How well do first-principles methods describe Cu2Nb8O21 (C2/m)?

### Band gap
| source | value | notes |
|---|---|---|
| HSE06 | 2.11 eV | calculated |
| r2SCAN | 1.04 eV | calculated |
| r2SCAN+rVV10 | 1.05 eV | calculated |
| measured | 1.65 eV | powder, UV-vis diffuse reflectance |

### Volume
| source | value | notes |
|---|---|---|
| HSE06 | 10.9 Å³/atom | calculated |
| r2SCAN+rVV10 | 10.93 Å³/atom | calculated |
| r2SCAN | 11 Å³/atom | calculated |
| measured | 10.94 Å³/atom | 223 K, diffraction |